When Cs₃H₂F (space group Immm) is calculated with PET-MAD-S 1.6 (machine-learned potential), the shear modulus (Hill average) is 7.81 GPa, the Young's modulus (Hill average) is 19.37 GPa, the energy relative to the Cmcm structure is -1.04 meV/atom, the Poisson's ratio (Hill average) is 0.239, the longitudinal speed of sound in a polycrystal is 2.429 km/s and the transverse speed of sound in a polycrystal is 1.422 km/s. We ran PET-OMat-S (machine-learned potential) on CuHg2GaSe4 (space group Aem2) and found that its formation energy is -0.33 eV per atom. When Sc₃In₃HfSe₈ (space group R3̄m) is calculated with PBEsol, the lattice constant a is 7.619 Å, the lattice constant c is 22.55 Å, the density is 5.665 g/cm³ and the mean distance to the nearest neighbour is 2.765 Å. When TiCo₆Ge₆ (space group P6/mmm) (-2% [112̄0] uniaxial strain) is calculated with r2SCAN, the density of states within about 0.4 eV of the Fermi level is 0.650 states/eV per atom, the energy relative to the unstrained cell is 4.759 meV/atom and the uniaxial stress, positive in tension is -5.831 GPa. Experimentally, La2O3 (P-3m1) has a band gap of 6.0 eV. We ran MN12-L on hexagonal La₂O₃ and found that its calculated band gap is 3.84 eV. When a 2D sheet of ordered NbS₁.₅Te₀.₅ (uniaxial ε = +0.8% along the shortest lattice translation) is calculated with HSE06, the density of states within about 0.2 eV of the Fermi level is 0.393 states/eV per atom, the energy relative to the unstrained cell is 0.401 meV/atom and the uniaxial stress, positive in tension is 0.662 N/m. When TaCo₂Al₅ (space group I4/mmm) is calculated with HISS+SOC, the calculated band gap is 0.00 eV. We ran HSE06+D3 on C₂₂H₂₄S₂ (space group P1̄) (2 GPa) and found that its electron effective mass is 4.26 electron masses. We ran HSE06 on InAl3AsSb3 (space group P3m1) (on the lattice of GaAl3AsSb3) and found that its calculated band gap is 1.10 eV. When ScSi2 (P6/mmm) is measured, the volume is 14.97 Å³/atom (diffraction). We ran PBEsol on ScSi₂ (space group Cmcm) and found that its volume is 16.2 Å³ per atom. Measurements on C22H14N2 (P21/c) at ambient pressure find a volume of 9.59 Å³/atom (293 K, diffraction). When C₂₂H₁₄N₂ (space group P2₁/c) (4 GPa) is calculated with r²SCAN+D3(BJ), the volume is 7.8 Å³ per atom. We ran r²SCAN+rVV10 on Y₇Ni₂TeSe (space group Imm2) and found that its density of states within about 0.4 eV of the Fermi level is 0.830 states/eV per atom. We ran PBEsol on Cs₂ZnSi (space group Cmcm) (remark: doubtful) and found that its electron effective mass is 0.40 electron masses. When Sc₂Bi₂Sb₂S₉ (space group Cm) is calculated with r²SCAN+D3(BJ), the formation energy is -1.00 eV per atom. When AuBi (space group P2₁/m) is calculated with PBEsol, the density of states within about 0.2 eV of the Fermi level is 0.394 states/eV per atom and the mean Fermi velocity is 10.12 10⁵ m/s. We ran r2SCAN on Sr₄N₄ClF (space group C2) and found that its density of states within about 0.2 eV of the Fermi level is 0.363 states/eV per atom. When Pb4STe3 (space group R-3m) (+3% biaxial strain in the (0001) plane, other dimensions held) is calculated with r2SCAN, the mean distance to the nearest neighbour is 3.248 Å, the shortest distance from Te to its first shell of neighbours is 3.308 Å and the longest distance from Te to its first shell of neighbours is 3.320 Å. When Rb2TeCl4Br2 (space group I4/mmm) (on the lattice of Cs2TeCl4Br2) is calculated with optB88-vdW, the calculated smallest direct gap is 2.391 eV. When Mn2AlInN (space group P4/mmm) is calculated with SCAN (remark: doubtful), the formation energy is -0.24 eV per atom. We ran PBEsol on MgCo₂BiO₆ (space group R3) (-3% equibiaxial strain in (0001), other strain components zero) and found that its density of states within about 0.2 eV of the Fermi level is 0.368 states/eV per atom, its energy relative to the unstrained cell is 30.79 meV/atom and its mean in-plane stress, positive in tension is -17.21 GPa. When Hf₃Br₂Cl₄ (space group P3m1) is calculated with HSE06+D3, the volume is 22.4 Å³ per atom. When Ga₆NP₄As (space group P3m1) is calculated with PET-MAD-S 1.6 (machine-learned potential), the lowest optical phonon at the zone centre (negative if imaginary) is 48.09 cm⁻¹. When Fe₆GaSi (space group P6̄m2) is calculated with r²SCAN-L, the volume is 11.6 Å³ per atom. When CuFeBr2I2 (space group P1) (+2% biaxial strain in the (010) plane) is calculated with r2SCAN, the volume is 34.6 Å³ per atom.